Computed values

| Formula | Symmetry | Case | experiment | Method | Remark | Result |
|---|---|---|---|---|---|---|
| CdHgZr2S6 | R32 | +0.8% biaxial strain in the (0001) plane | - | PBEsol | - | electron band mass 0.39 m_0 |
| Ba2SnTiO6 | Fm-3m | +2% biaxial strain in the (001) plane, other dimensions held | - | PBE | - | strain-induced change in total energy 10.78 meV atom⁻¹; average in-plane normal stress (+ tensile, − compressive) 6.248 GPa |
| eitelite MgNa2C2O6 | - | - | refractive index = 1.605 (eitelite, at 589 nm, in the basal plane) | PBEsol | - | lowest ω_opt(Γ) (< 0 if imaginary) 98.68 1/cm; mean high-frequency relative permittivity 2.522; static refractive index n(0) averaged over directions 1.588; signed birefringence (n_ε − n_ω) -0.165 |
| CdI2-type SnSe2 | - | +1.5% (0001) biaxial strain | unstrained SnSe2 (P-3m1): band gap = 1.23 eV (piezoreflectance and absorption) | LDA | doubtful: the gap is so narrow that the bands may be crossed or inverted | calculated VBM–CBM gap 0.1 eV |
| SnCd3HgPd3 | Pm | +2% (100) biaxial strain | - | SevenNet-l3i5 (machine-learned potential) | - | strain-induced change in total energy 4.583 meV atom⁻¹; average in-plane normal stress (+ tensile, − compressive) 1.859 GPa |
| SnSi2C3 | Cm | +1.5% biaxial strain in the (001) plane | - | PET-OMat-S (machine-learned potential) | - | V/N 13 Å^3/atom |
| Mn2Mg2CaO7 | Cmc2_1 | - | - | PBE+U | - | magnetization M 0.5 Bohr magnetons per atom |
| AlGaNP | R3m | pressurized to 5 GPa | - | PBE | - | unit-cell parameter a 3.487 angstrom; c-axis length 17.36 angstrom; density 3.861 g/cm3; average nearest-neighbor distance 2.025 angstrom; smallest first-neighbour distance of gallium 2.094 angstrom; first-shell Ga bond distance (max.) 2.320 angstrom |